Relaxed structures from a DFT study of interstitial W in MoO3 (Pnma)

They can include metastable forms and reference structures, such as a clean host or a free molecule. Learned potentials proposed many of the starting structures, and made any amorphous part.

A periodic cell (Mo32O96W, charge +5, net moment 1 μB), relaxed in HSE06 with forces of up to 0.15 eV/Å left:
129
Lattice="0 7.3568 -7.8071 0 -7.3568 -7.8071 -13.7642 0 0" pbc="T T T"
O -3.973 1.428 -13.963
O -1.159 -0.916 -13.691
O -8.055 0.883 -13.704
O -5.644 -0.87 -13.582
O -12.581 0.904 -13.612
O -10.027 -1.084 -13.493
Mo -8.395 -0.934 -13.399
Mo -4.515 0.278 -12.806
Mo -1.215 -0.929 -12.016
O -3.127 -0.551 -12.012
Mo -1.402 2.75 -12.033
O -5.672 -2.83 -11.774
O -1.047 -2.719 -11.735
O -12.979 -0.94 -11.71
O -8.063 -0.928 -11.699
O -0.848 0.908 -11.723
O -3.027 2.601 -11.737
O -8.079 2.744 -11.696
O -12.852 2.761 -11.733
O -10.695 0.893 -11.631
O -5.526 1.037 -11.642
O -10.695 -2.809 -11.537
Mo -12.329 -2.814 -11.425
Mo -12.326 0.957 -11.417
Mo -5.375 -2.669 -10.047
O -3.742 -2.491 -10.002
O -1.362 -0.915 -9.858
O -1.176 -4.602 -9.831
O -7.738 -2.804 -9.811
O -5.959 -0.911 -9.778
O -7.741 0.915 -9.759
O -1.181 2.755 -9.848
O -7.775 4.599 -9.763
O -3.784 4.63 -9.787
O -10.023 -4.629 -9.669
O -12.608 -2.778 -9.73
O -9.938 -0.938 -9.673
O -12.52 0.913 -9.714
O -3.827 0.875 -9.661
O -9.982 2.735 -9.662
O -5.91 2.763 -9.659
O -12.562 4.593 -9.694
O -5.5 -4.615 -9.618
Mo -5.411 4.582 -9.635
Mo -8.388 -4.61 -9.53
Mo -8.304 -0.952 -9.504
Mo -5.463 0.938 -9.537
Mo -8.349 2.759 -9.505
Mo -1.309 -4.601 -8.156
Mo -1.416 2.757 -8.154
Mo -1.384 6.409 -8.18
O -3.146 -4.612 -8.115
Mo -1.442 -0.899 -8.129
O -5.563 -6.322 -8.044
O -5.586 -2.984 -7.972
O -3.06 2.784 -7.972
O -0.937 -6.412 -7.849
O -12.988 -4.602 -7.815
O -8.141 -4.591 -7.823
O -0.953 -2.804 -7.845
O -8.085 -0.958 -7.787
O -3.06 -0.963 -7.817
O -12.903 -0.931 -7.845
O -5.691 0.871 -7.76
O -0.938 0.91 -7.837
O -12.881 2.749 -7.798
O -8.112 2.766 -7.79
O -0.905 4.602 -7.83
O -5.603 4.651 -7.801
O -12.923 6.441 -7.819
O -8.07 6.443 -7.767
O -2.997 6.464 -7.779
O -10.719 -6.431 -7.662
O -10.729 -2.765 -7.734
O -10.707 0.907 -7.663
O -10.724 4.598 -7.699
W -4.961 -4.694 -7.583
Mo -12.354 -6.454 -7.51
Mo -12.356 -2.738 -7.513
Mo -12.344 0.91 -7.502
Mo -12.355 4.579 -7.505
O -6.131 -4.58 -6.081
O -4.084 -3.26 -6.054
O -1.142 -0.96 -5.972
O -1.273 2.753 -5.954
Mo -5.393 4.515 -5.982
O -1.335 -4.623 -5.949
O -7.663 -2.731 -5.851
O -7.798 0.927 -5.889
Mo -5.374 0.926 -5.91
O -3.741 0.965 -5.919
O -5.904 2.738 -5.921
O -3.755 4.505 -5.867
O -7.676 4.616 -5.89
O -9.971 -4.461 -5.758
O -12.534 -2.76 -5.806
O -9.996 -0.94 -5.755
O -5.853 -0.931 -5.82
O -12.575 0.901 -5.797
O -12.563 4.609 -5.784
O -9.954 2.826 -5.736
Mo -8.346 -4.669 -5.601
Mo -5.645 -2.727 -5.561
Mo -8.364 -0.879 -5.603
Mo -8.319 2.786 -5.608
Mo -1.446 -0.982 -4.288
Mo -1.415 2.679 -4.259
O -3.096 -1.086 -4.221
O -5.694 0.982 -3.988
O -3.041 2.719 -3.954
O -0.917 -2.789 -3.935
O -12.885 -0.932 -3.901
O -8.115 -0.907 -3.896
O -0.963 0.874 -3.945
O -12.937 2.752 -3.925
O -8.063 2.765 -3.896
O -5.647 -2.833 -3.844
O -10.721 0.915 -3.795
O -10.681 -2.729 -3.74
Mo -12.317 -2.749 -3.59
Mo -12.354 0.887 -3.612
Mo -5.358 0.793 -2.255
O -3.726 0.629 -2.223
O -1.34 -0.944 -2.075
O -5.965 -0.949 -1.999
O -7.732 0.949 -1.999
O -12.568 0.926 -1.9
O -9.944 -0.878 -1.821
Mo -8.309 -0.902 -1.672

A periodic cell (Mo32O96W, charge +4), relaxed in HSE06 with forces of up to 0.14 eV/Å left:
129
Lattice="0 7.3568 -7.8071 0 -7.3568 -7.8071 -13.7642 0 0" pbc="T T T"
O -3.974 1.426 -13.957
O -1.15 -0.917 -13.692
O -8.068 0.885 -13.708
O -5.674 -0.844 -13.615
O -12.58 0.905 -13.611
O -10.025 -1.086 -13.498
Mo -8.391 -0.935 -13.402
Mo -4.531 0.255 -12.822
Mo -1.244 -0.926 -12.018
O -3.119 -0.569 -12.011
Mo -1.4 2.754 -12.029
O -5.662 -2.826 -11.775
O -1.028 -2.716 -11.731
O -12.98 -0.936 -11.708
O -8.062 -0.927 -11.703
O -0.849 0.907 -11.723
O -5.529 1.02 -11.66
O -3.025 2.627 -11.74
O -8.079 2.738 -11.697
O -12.847 2.76 -11.731
O -10.7 0.882 -11.63
O -10.705 -2.795 -11.543
Mo -12.339 -2.804 -11.423
Mo -12.33 0.951 -11.415
Mo -5.375 -2.667 -10.044
O -3.738 -2.497 -9.983
O -1.355 -0.914 -9.853
O -1.174 -4.6 -9.83
O -7.746 -2.809 -9.814
O -5.969 -0.925 -9.775
O -7.75 0.909 -9.758
O -1.177 2.752 -9.847
O -7.789 4.596 -9.763
O -3.77 4.62 -9.778
O -10.026 -4.624 -9.681
O -12.609 -2.777 -9.725
O -9.929 -0.941 -9.675
O -12.524 0.913 -9.71
O -3.815 0.885 -9.674
O -9.972 2.731 -9.669
O -12.56 4.594 -9.696
O -5.514 -4.619 -9.61
O -5.923 2.754 -9.635
Mo -5.402 4.576 -9.641
Mo -8.39 -4.611 -9.532
Mo -8.293 -0.953 -9.501
Mo -5.453 0.944 -9.541
Mo -8.336 2.757 -9.498
Mo -1.331 -4.6 -8.154
Mo -1.416 2.757 -8.151
Mo -1.382 6.415 -8.18
O -3.142 -4.619 -8.106
Mo -1.444 -0.9 -8.124
O -5.586 -6.327 -8.028
O -5.605 -2.993 -7.962
O -3.055 2.78 -7.968
O -0.927 -6.41 -7.848
O -12.981 -4.6 -7.814
O -8.155 -4.59 -7.823
O -0.951 -2.804 -7.842
O -8.082 -0.964 -7.784
O -3.06 -0.964 -7.816
O -12.9 -0.931 -7.842
O -5.668 0.863 -7.761
O -0.933 0.91 -7.832
O -12.876 2.751 -7.799
O -8.117 2.763 -7.784
O -5.601 4.639 -7.806
O -0.903 4.605 -7.833
O -12.92 6.444 -7.822
O -8.068 6.442 -7.764
O -2.991 6.48 -7.776
O -10.722 -6.425 -7.667
O -10.731 -2.769 -7.734
O -10.708 0.906 -7.666
O -10.723 4.6 -7.701
W -4.989 -4.705 -7.573
Mo -12.357 -6.447 -7.51
Mo -12.358 -2.742 -7.512
Mo -12.344 0.91 -7.503
Mo -12.355 4.582 -7.507
O -6.142 -4.598 -6.079
O -4.086 -3.257 -6.055
O -1.138 -0.959 -5.969
O -1.267 2.761 -5.952
Mo -5.393 4.511 -5.987
O -1.324 -4.621 -5.946
O -7.675 -2.737 -5.85
O -7.809 0.923 -5.89
Mo -5.358 0.934 -5.921
O -3.722 0.966 -5.918
O -5.91 2.734 -5.946
O -3.75 4.534 -5.876
O -7.684 4.615 -5.888
O -9.976 -4.46 -5.753
O -12.536 -2.76 -5.804
O -9.99 -0.944 -5.762
O -5.87 -0.938 -5.8
O -12.573 0.903 -5.798
O -12.565 4.611 -5.788
O -9.942 2.827 -5.735
Mo -8.348 -4.668 -5.599
Mo -5.648 -2.717 -5.564
Mo -8.356 -0.881 -5.6
Mo -8.304 2.783 -5.605
Mo -1.446 -0.977 -4.284
Mo -1.415 2.688 -4.257
O -3.092 -1.091 -4.219
O -5.687 0.977 -3.992
O -3.039 2.731 -3.956
O -0.908 -2.785 -3.932
O -12.879 -0.929 -3.902
O -8.12 -0.908 -3.893
O -0.961 0.88 -3.946
O -12.932 2.755 -3.926
O -8.054 2.762 -3.892
O -5.649 -2.834 -3.845
O -10.72 0.918 -3.797
O -10.681 -2.727 -3.743
Mo -12.316 -2.749 -3.593
Mo -12.352 0.892 -3.614
Mo -5.361 0.788 -2.264
O -3.725 0.632 -2.214
O -1.335 -0.937 -2.076
O -5.979 -0.94 -2.008
O -7.744 0.952 -1.998
O -12.568 0.928 -1.902
O -9.935 -0.878 -1.825
Mo -8.298 -0.906 -1.67

A periodic cell (Mo32O96W, charge +3, net moment 1 μB), relaxed in HSE06 with forces of up to 0.15 eV/Å left:
129
Lattice="0 7.3568 -7.8071 0 -7.3568 -7.8071 -13.7642 0 0" pbc="T T T"
Mo -5.461 0.939 -13.978
O -3.823 0.845 -13.776
O -6.026 -0.913 -13.66
O -7.78 0.942 -13.65
O -1.496 -1.172 -13.57
O -9.938 -0.925 -13.564
O -12.411 0.972 -13.55
Mo -8.299 -0.877 -13.358
Mo -1.488 2.703 -11.862
O -5.633 -2.74 -11.769
O -5.616 0.939 -11.772
O -0.915 0.872 -11.791
O -3.119 2.722 -11.828
O -12.824 -0.939 -11.713
O -8.098 -0.913 -11.655
O -12.839 2.752 -11.675
O -10.668 -2.771 -11.601
O -0.91 -2.794 -11.578
O -3.097 -0.856 -11.554
O -10.621 0.904 -11.561
O -8.046 2.793 -11.649
Mo -1.458 -0.891 -11.531
Mo -12.254 0.913 -11.524
Mo -12.3 -2.772 -11.424
Mo -5.433 -2.748 -10.056
Mo -5.467 0.95 -10.062
Mo -5.505 4.614 -10.139
O -3.794 -2.788 -9.86
O -1.245 2.751 -9.871
O -3.868 4.568 -9.907
O -1.288 -4.891 -9.774
O -5.933 -4.601 -9.762
O -7.728 -2.749 -9.757
O -5.931 -0.897 -9.759
O -1.139 -0.878 -9.762
O -7.756 0.932 -9.761
O -3.837 1.06 -9.782
O -6.016 2.793 -9.767
O -9.894 -4.598 -9.673
O -12.512 -2.787 -9.707
O -12.539 0.896 -9.748
O -9.905 2.784 -9.687
O -7.747 4.63 -9.742
O -12.544 4.674 -9.743
O -9.902 -0.946 -9.63
Mo -8.271 2.776 -9.452
Mo -8.259 -4.586 -9.45
Mo -8.261 -0.917 -9.447
Mo -1.194 2.746 -8.138
O -3.033 6.387 -8.002
O -5.633 -6.448 -7.879
O -0.976 -2.765 -7.873
O -5.66 -2.743 -7.896
O -3.131 -0.914 -7.938
Mo -1.5 -0.905 -7.904
Mo -12.207 0.906 -7.869
O -5.699 0.968 -7.86
O -0.969 0.972 -7.878
O -12.949 2.797 -7.879
O -0.764 4.669 -7.859
O -0.978 -6.479 -7.832
O -12.845 -4.643 -7.829
O -3.156 -4.531 -7.82
O -12.795 -0.941 -7.803
O -10.581 0.953 -7.829
O -5.634 4.613 -7.813
O -12.535 6.537 -7.76
O -10.518 -6.265 -7.659
O -8.087 -4.586 -7.738
Mo -1.525 -4.506 -7.701
O -10.644 -2.78 -7.678
O -8.055 -0.9 -7.74
O -8.099 2.781 -7.736
O -2.787 3.358 -7.729
O -10.67 4.47 -7.703
O -8.07 6.459 -7.737
Mo -12.141 -6.379 -7.457
Mo -12.28 -2.755 -7.548
Mo -12.293 4.685 -7.529
Mo -2.326 5.284 -7.009
Mo -5.452 -2.75 -6.192
Mo -5.439 0.92 -6.17
Mo -5.603 4.616 -6.128
O -3.81 -2.768 -6.007
O -1.199 -0.885 -5.996
O -3.79 0.984 -6.048
O -5.95 -4.593 -5.884
O -1.239 -4.63 -5.935
O -7.749 -2.737 -5.869
O -5.934 -0.898 -5.875
O -12.447 0.965 -5.907
O -1.125 2.804 -5.876
O -7.703 4.611 -5.861
O -3.825 4.777 -5.899
O -12.543 -2.813 -5.835
O -9.92 -0.899 -5.762
O -7.752 0.94 -5.848
O -5.944 2.807 -5.845
O -12.536 4.586 -5.819
O -9.93 -4.554 -5.679
O -9.94 2.756 -5.713
Mo -8.282 -0.91 -5.557
Mo -8.299 2.749 -5.552
Mo -8.287 -4.564 -5.542
Mo -1.534 -1.048 -4.256
O -3.17 -1.018 -4.181
Mo -12.261 0.902 -4.166
Mo -1.435 2.838 -4.18
O -0.968 -2.786 -4.067
O -3.079 2.846 -4.079
O -5.673 -2.747 -4.031
O -12.851 -0.907 -4.008
O -5.604 0.942 -3.979
O -10.653 0.899 -3.866
O -12.851 2.703 -3.873
O -8.062 2.783 -3.855
O -10.677 -2.731 -3.797
O -8.092 -0.909 -3.848
O -0.977 0.895 -3.846
Mo -12.31 -2.755 -3.651
Mo -5.411 0.931 -2.272
O -1.278 -0.939 -2.237
O -3.756 0.905 -2.084
O -5.948 -0.905 -1.973
O -12.736 0.786 -1.952
O -7.728 0.935 -1.962
O -9.923 -0.866 -1.81
W -0.733 0.687 -1.797
Mo -8.282 -0.885 -1.639

A periodic cell (Mo32O96W, charge +2, net moment 2 μB), relaxed in HSE06 with forces of up to 0.34 eV/Å left:
129
Lattice="0 7.3568 -7.8071 0 -7.3568 -7.8071 -13.7642 0 0" pbc="T T T"
Mo -5.398 0.997 -13.947
O -1.269 -0.905 -13.752
O -7.727 0.905 -13.694
O -3.766 0.941 -13.749
O -9.624 -1.436 -13.637
O -5.968 -0.901 -13.634
O -12.631 0.91 -13.609
Mo -7.925 -0.852 -13.064
Mo -1.457 -0.915 -12.039
Mo -1.444 2.757 -12.041
O -0.931 -2.759 -11.768
O -3.096 -0.916 -11.834
O -3.084 2.768 -11.848
O -5.671 -2.738 -11.737
O -12.932 -0.943 -11.725
O -10.749 0.807 -11.677
O -5.672 0.909 -11.731
O -0.932 0.915 -11.71
O -8.071 2.575 -11.664
O -12.891 2.743 -11.708
O -10.772 -2.747 -11.518
Mo -12.415 -2.757 -11.35
O -8.1 -0.712 -11.401
Mo -12.382 0.898 -11.425
Mo -5.412 4.604 -10.067
Mo -5.45 -2.743 -10.017
Mo -5.437 0.932 -10.017
O -7.816 4.598 -10.007
O -3.815 -2.748 -9.864
O -3.8 0.928 -9.867
Mo -8.312 2.752 -9.877
O -3.78 4.6 -9.868
O -1.253 -4.559 -9.841
O -1.256 -0.96 -9.841
O -9.95 2.694 -9.801
O -1.288 2.762 -9.83
O -5.968 -4.589 -9.721
O -12.627 -2.761 -9.655
O -7.797 -2.743 -9.663
O -5.971 -0.905 -9.699
O -12.525 0.885 -9.711
O -5.956 2.78 -9.742
O -12.663 4.596 -9.714
O -9.914 -4.625 -9.592
O -9.936 -0.876 -9.498
O -7.759 0.963 -9.481
Mo -8.285 -4.589 -9.407
Mo -8.303 -0.893 -9.359
Mo -1.472 -4.568 -8.136
Mo -1.469 -0.95 -8.136
Mo -1.488 2.692 -8.129
Mo -1.492 6.503 -8.128
O -3.113 -4.555 -7.956
O -3.11 -0.956 -7.953
O -10.771 4.616 -7.996
O -12.988 2.69 -7.853
O -3.126 2.756 -7.921
O -8.214 6.024 -7.945
O -3.131 6.437 -7.918
O -12.994 6.506 -7.859
O -5.593 -6.427 -7.845
O -0.998 -6.404 -7.841
O -12.887 -4.602 -7.806
O -5.666 -2.752 -7.822
O -0.921 -2.759 -7.786
O -12.879 -0.923 -7.805
O -5.598 0.932 -7.807
O -0.992 0.885 -7.841
O -8.242 3.226 -7.81
O -5.605 4.603 -7.833
O -0.927 4.597 -7.801
O -10.738 -2.78 -7.681
O -10.728 -6.541 -7.629
O -8.101 -4.545 -7.645
O -8.061 -1.008 -7.608
O -10.727 1.017 -7.602
Mo -12.374 -6.44 -7.504
Mo -12.379 -2.765 -7.485
Mo -12.375 0.917 -7.501
Mo -12.716 4.599 -7.547
W -9.202 4.702 -7.223
Mo -5.379 -2.751 -6.121
Mo -5.372 0.858 -6.108
Mo -5.397 4.587 -6.136
O -3.742 -2.747 -6.007
O -1.252 -4.608 -5.94
O -1.247 -0.91 -5.939
O -7.854 0.944 -5.872
O -3.738 0.901 -5.947
O -1.267 2.741 -5.943
O -12.499 4.605 -5.88
O -3.765 4.569 -5.929
O -5.91 -4.575 -5.827
O -12.576 -2.763 -5.775
O -5.926 -0.92 -5.821
O -12.647 0.923 -5.801
O -6.027 2.737 -5.824
O -9.68 3.189 -5.788
O -7.59 4.593 -5.762
O -10.018 -4.623 -5.714
Mo -8.384 -4.615 -5.724
O -7.868 -2.797 -5.671
O -10.036 -0.982 -5.707
Mo -8.402 -0.995 -5.736
Mo -8.066 2.656 -5.412
Mo -1.439 -0.919 -4.233
Mo -1.452 2.753 -4.23
O -5.593 -2.756 -3.973
O -3.08 -0.922 -4.041
O -3.091 2.751 -4.023
O -0.927 -2.76 -3.932
O -12.885 -0.91 -3.9
O -8.018 -0.785 -3.906
O -5.666 0.945 -3.943
O -0.924 0.923 -3.9
O -10.748 1.029 -3.9
O -12.924 2.785 -3.924
O -10.752 -2.776 -3.749
O -8.045 2.652 -3.715
Mo -12.398 -2.763 -3.61
Mo -12.379 0.94 -3.628
Mo -5.429 0.927 -2.225
Mo -8.303 -0.876 -2.133
O -9.942 -0.824 -2.074
O -3.792 0.928 -2.076
O -5.947 -0.92 -1.954
O -1.292 -0.925 -2.021
O -12.515 0.956 -1.915
O -7.752 0.914 -1.776

A periodic cell (Mo32O96W, charge +1, net moment 3 μB), relaxed in HSE06 with forces of up to 0.30 eV/Å left:
129
Lattice="0 7.3568 -7.8071 0 -7.3568 -7.8071 -13.7642 0 0" pbc="T T T"
O -5.943 -0.975 -13.717
O -1.246 -0.932 -13.729
Mo -5.329 0.825 -13.58
O -12.624 0.942 -13.591
O -7.711 0.937 -13.637
O -3.693 0.855 -13.638
O -9.93 -0.881 -13.542
Mo -8.292 -0.922 -13.374
Mo -1.438 -0.924 -12.02
Mo -1.45 2.759 -12.001
O -5.639 -2.793 -11.828
O -3.077 -0.929 -11.832
O -3.084 2.759 -11.77
O -0.935 -2.768 -11.705
O -12.896 -0.924 -11.709
O -8.07 -0.929 -11.656
O -5.604 0.807 -11.713
O -0.935 0.917 -11.713
O -12.917 2.759 -11.699
O -8.178 2.759 -11.659
O -10.754 -2.808 -11.56
O -10.747 0.944 -11.604
Mo -12.395 -2.762 -11.391
Mo -12.386 0.921 -11.405
Mo -5.369 -2.634 -10.123
O -3.727 -2.648 -9.981
Mo -8.237 -4.598 -9.917
Mo -5.364 0.957 -9.876
O -5.939 2.759 -9.874
Mo -5.364 4.56 -9.877
O -5.935 -0.912 -9.797
O -1.256 -0.926 -9.816
O -7.824 0.919 -9.754
O -3.726 0.963 -9.846
O -1.215 2.759 -9.831
O -7.824 4.599 -9.754
O -3.726 4.554 -9.846
O -5.79 -4.598 -9.71
O -1.413 -4.598 -9.749
O -12.627 -2.763 -9.686
O -7.664 -2.781 -9.747
O -9.917 -0.986 -9.652
O -12.582 0.908 -9.695
O -10.009 2.759 -9.66
O -12.582 4.61 -9.695
Mo -8.375 2.759 -9.59
O -9.834 -4.598 -9.542
Mo -8.281 -0.923 -9.477
Mo -1.627 -4.598 -8.062
Mo -1.471 -0.916 -8.111
Mo -1.426 2.759 -8.125
Mo -1.472 6.434 -8.111
O -5.452 -6.443 -7.912
O -3.333 -4.598 -7.868
O -5.452 -2.752 -7.913
O -3.11 -0.866 -7.923
O -5.647 0.941 -7.943
O -3.066 2.759 -7.941
O -5.647 4.576 -7.943
O -3.11 6.384 -7.923
O -1.062 -6.408 -7.789
O -13.016 -4.598 -7.819
O -1.062 -2.787 -7.788
O -8.075 -0.953 -7.764
O -12.947 -0.943 -7.793
O -0.921 0.921 -7.814
O -12.879 2.759 -7.796
O -8.155 2.759 -7.802
O -0.921 4.597 -7.813
O -12.947 6.46 -7.793
O -8.075 6.471 -7.764
O -10.8 -6.399 -7.688
O -7.556 -4.598 -7.708
W -5.71 -4.598 -7.667
O -10.8 -2.797 -7.688
O -10.76 0.865 -7.701
O -10.76 4.653 -7.701
Mo -12.435 -6.414 -7.497
Mo -12.435 -2.781 -7.497
Mo -12.398 0.903 -7.495
Mo -12.398 4.614 -7.495
Mo -5.44 0.949 -6.144
Mo -5.44 4.568 -6.145
O -3.804 0.971 -6.009
O -6.019 2.759 -5.971
O -3.804 4.546 -6.009
O -9.892 -4.598 -5.906
O -1.319 -4.598 -5.916
O -5.943 -0.865 -5.91
O -1.246 -0.906 -5.921
O -7.812 0.894 -5.872
Mo -8.394 2.759 -5.896
O -1.243 2.758 -5.934
O -7.813 4.624 -5.872
O -12.624 -2.78 -5.784
O -7.711 -2.776 -5.83
Mo -5.329 -2.665 -5.775
O -3.692 -2.694 -5.831
O -12.581 0.917 -5.785
O -10.026 2.759 -5.824
O -12.581 4.601 -5.785
O -9.93 -0.958 -5.735
Mo -8.28 -4.598 -5.597
O -5.862 -4.598 -5.64
Mo -8.291 -0.917 -5.567
Mo -1.438 -0.915 -4.213
Mo -1.447 2.759 -4.234
O -3.077 -0.91 -4.025
O -5.639 0.954 -4.021
O -3.088 2.759 -4.043
O -0.935 -2.756 -3.906
O -5.604 -2.646 -3.906
O -12.896 -0.915 -3.901
O -0.935 0.929 -3.897
O -12.938 2.759 -3.884
O -8.163 2.759 -3.865
O -10.747 -2.783 -3.797
O -8.07 -0.91 -3.848
O -10.753 0.969 -3.753
Mo -12.386 -2.76 -3.597
Mo -12.395 0.923 -3.584
Mo -5.369 0.795 -2.316
O -3.727 0.809 -2.174
O -5.935 -0.927 -1.989
O -1.256 -0.913 -2.009
O -12.626 0.924 -1.879
O -7.664 0.942 -1.94
O -9.917 -0.853 -1.845
Mo -8.281 -0.916 -1.67

A periodic cell (Mo32O96W, charge +1, net moment 1 μB), relaxed in HSE06 with forces of up to 0.27 eV/Å left:
129
Lattice="0 7.3568 -7.8071 0 -7.3568 -7.8071 -13.7642 0 0" pbc="T T T"
O -5.927 -0.977 -13.739
O -1.234 -0.931 -13.731
Mo -5.265 0.875 -13.683
O -12.607 0.935 -13.589
O -7.758 0.934 -13.639
O -3.635 0.898 -13.65
O -9.935 -0.896 -13.52
Mo -8.295 -0.912 -13.364
Mo -1.428 -0.923 -12.023
Mo -1.434 2.759 -12.006
O -5.672 -2.786 -11.808
O -3.068 -0.921 -11.838
O -3.07 2.759 -11.769
O -0.926 -2.765 -11.706
O -12.886 -0.924 -11.705
O -5.592 0.869 -11.723
O -0.922 0.918 -11.715
O -12.905 2.759 -11.701
O -10.743 -2.809 -11.558
O -8.066 -0.923 -11.64
O -10.735 0.941 -11.592
O -8.217 2.759 -11.63
Mo -12.385 -2.763 -11.389
Mo -12.374 0.921 -11.401
Mo -5.379 -2.64 -10.12
O -3.736 -2.653 -10.004
Mo -5.388 0.955 -9.975
Mo -5.388 4.563 -9.975
Mo -8.261 -4.598 -9.893
O -3.751 0.951 -9.853
O -3.752 4.566 -9.853
O -1.361 -4.598 -9.768
O -5.934 -0.894 -9.783
O -1.247 -0.923 -9.82
O -7.829 0.927 -9.756
O -5.977 2.759 -9.806
O -1.21 2.759 -9.831
O -7.829 4.591 -9.756
O -5.826 -4.598 -9.706
O -12.611 -2.764 -9.683
O -7.69 -2.775 -9.737
O -12.576 0.91 -9.693
O -12.576 4.607 -9.693
O -9.937 -0.978 -9.645
O -10.014 2.759 -9.623
O -9.858 -4.598 -9.529
Mo -8.301 -0.92 -9.477
Mo -8.377 2.759 -9.531
Mo -1.585 -4.598 -8.079
Mo -1.456 -0.916 -8.115
Mo -1.422 2.759 -8.124
Mo -1.456 6.433 -8.115
O -5.453 -6.428 -7.939
O -3.281 -4.598 -7.911
O -5.453 -2.767 -7.94
O -3.096 -0.877 -7.925
O -5.667 0.96 -7.944
O -3.062 2.759 -7.943
O -5.667 4.558 -7.943
O -3.096 6.394 -7.925
O -1.03 -6.412 -7.796
O -12.981 -4.598 -7.812
O -1.03 -2.783 -7.796
O -12.934 -0.938 -7.794
O -8.087 -0.942 -7.764
O -0.915 0.921 -7.814
O -12.875 2.759 -7.794
O -8.143 2.759 -7.772
O -0.915 4.597 -7.814
O -12.934 6.455 -7.794
O -8.087 6.46 -7.764
O -10.779 -6.422 -7.681
O -7.607 -4.598 -7.737
O -10.779 -2.774 -7.681
O -10.749 0.871 -7.693
O -10.749 4.646 -7.693
W -5.78 -4.598 -7.647
Mo -12.415 -6.42 -7.494
Mo -12.415 -2.776 -7.494
Mo -12.387 0.906 -7.492
Mo -12.387 4.611 -7.492
Mo -5.481 0.93 -6.191
Mo -5.481 4.588 -6.191
O -3.846 0.962 -5.996
O -3.846 4.556 -5.996
O -9.928 -4.598 -5.878
O -1.303 -4.598 -5.92
Mo -5.265 -2.714 -5.877
O -5.927 -0.862 -5.933
O -1.234 -0.908 -5.924
O -7.803 0.886 -5.858
O -6.044 2.759 -5.902
O -1.237 2.759 -5.934
O -7.803 4.631 -5.858
O -12.608 -2.774 -5.782
O -7.758 -2.773 -5.832
O -3.635 -2.737 -5.843
O -12.573 0.917 -5.782
O -10.022 2.759 -5.806
Mo -8.387 2.759 -5.824
O -12.573 4.6 -5.782
O -6.032 -4.598 -5.659
O -9.935 -0.943 -5.713
Mo -8.314 -4.598 -5.553
Mo -8.295 -0.927 -5.556
Mo -1.428 -0.916 -4.216
Mo -1.439 2.759 -4.232
O -3.068 -0.919 -4.031
O -5.672 0.946 -4
O -3.079 2.759 -4.039
O -0.922 -2.757 -3.908
O -5.593 -2.707 -3.916
O -12.886 -0.915 -3.898
O -0.926 0.926 -3.899
O -12.926 2.759 -3.885
O -8.179 2.759 -3.852
O -10.735 -2.78 -3.785
O -8.066 -0.915 -3.833
O -10.743 0.969 -3.751
Mo -12.374 -2.76 -3.594
Mo -12.385 0.923 -3.582
Mo -5.379 0.801 -2.313
O -3.736 0.814 -2.196
O -5.934 -0.945 -1.975
O -1.247 -0.916 -2.013
O -12.611 0.925 -1.876
O -7.69 0.936 -1.929
O -9.937 -0.861 -1.837
Mo -8.301 -0.919 -1.67
